DFT results

compound; space group; case; expt.; functional; remark; calculated minimum direct energy gap [eV]
TiMoS4; P-6m2, #187; -; -; GFN1-xTB (tight binding); doubtful: it relaxed to a cell whose proportions differ from the given one's by over 8%; 0.461
GaSe; -; sheet, +0.5% uniaxial strain along a shortest lattice vector; -; GLLB-SC; -; 3.238
Cu3Al3N2F6; P-4m2, #115; at 8 GPa; -; DFT-LDA; doubtful: the gap is so narrow that the bands may be crossed or inverted; 0.041
ordered Ga1.5In0.5O3; Cm, #8; -; Ga1.5In0.5O3 (alloy, monoclinic beta-Ga2O3 type (dominant), C2/m): band gap 4.55 eV (film); r2SCAN meta-GGA; -; 2.320
In8Te2Se3S3; Pm; +1% biaxial strain in the (001) plane; -; PBEsol+D3(BJ); -; 0.223
Ge2SnMgO4; P4mm, #99; -; -; GLLB-SC; -; 3.238
Sn2GeSiO8; P3, #143; -; -; mBJ; -; 5.235
Ta2O5; Cmmm, #65; +1% biaxial strain in the (100) plane; unstrained Ta2O5 (Amm2): band gap 4.0 eV (powder, diffuse reflectance); HSE06@PBE; -; 4.532
Ca2ZrTiO6; Fm-3m; -; -; revPBE; -; 2.585
Sc2InN3; P-3m1, #164; -; -; HSE06 hybrid DFT; -; 2.219
HgMg3S2Se2; P3m1, #156; -2% biaxial strain in the (11-20) plane; -; DFT-LDA; -; 0.992
ordered Sc0.5In0.5N; R-3m, #166; -; -; HSE03; -; 3.229